| formula | symmetry | functional | remark | result | experiment |
|---|---|---|---|---|---|
| delafossite CuGaO2 | R-3m | HSE06 | - | ω_max(Γ) with LO-TO splitting 764 cm-1 | - |
| Cs2In2(Te4O10)(TeO3)2 | P-1 | GGA-PBE | - | calculated band gap 3.04 eV | - |
| zinc blende BSb | - | B3LYP | - | calculated band gap 1.89 eV | - |
| Ca₄GdO₁₀B₃ | Cm | PBE+D3 | - | second-order elastic constant C33 159 GPa; second-order elastic constant C44 27.8 GPa; second-order elastic constant C66 50.6 GPa | - |
| monazite EuPO₄ | - | r2SCANh | - | rigidity modulus μ of the isotropic aggregate 63.5 GPa; tensile modulus (isotropic) 164 GPa; effective isotropic Poisson ratio 0.287; second-order elastic constant C11 261 GPa; second-order elastic constant C12 72.7 GPa; second-order elastic constant C13 80.8 GPa | shear modulus = 62 GPa (polycrystal), Young's modulus = 158 GPa (monazite) |
| TbMnO3 | Pnma | r2SCAN+D4 | in its own antiferromagnetic order; 4f moments left out | net spin moment 0.00 μ_B/atom | - |
| Cu₂O₅S | C2/m | HSE06 | - | E_form -1.09 eV per atom | formation enthalpy = -927.6 kJ/mol (298 K) |
| CsTmZnTe3 | Cmcm | B3LYP | - | atomic volume 39.0 Å³ per atom | volume = 34.86 Å³/atom (153 K, diffraction) |
| zircon VDyO₄ | - | r2SCAN+D4 | - | E_form -3.36 eV per atom | - |
| MnBaF₄ | Cmc2₁ | r2SCAN+D3 | - | second-order elastic constant C33 67.9 GPa; second-order elastic constant C44 20.8 GPa; second-order elastic constant C66 24.2 GPa | - |
| A15 Zr3Au | Pm-3n | BLYP | - | E_form -0.36 eV per atom | - |
| HgSO₄ | Pmn2₁ | revPBE+D3 | - | E_form -0.97 eV per atom | formation enthalpy = -165.1 kcal/mol |
| Ba4Ru3O10 | Cmce | BLYP | - | bulk modulus B 89 GPa | bulk modulus = 113.3 GPa (X-ray diffraction to 5.4 GPa) |
| gupeiite (Fe₃Si) | - | r2SCAN0 | - | bulk modulus B 139 GPa | - |
| InTbO₃ | P6₃cm | GGA-PBE | - | E_form -2.55 eV per atom | - |
| Fe₃Y | R3̄m | LDA | - | E_form 0.01 eV per atom | - |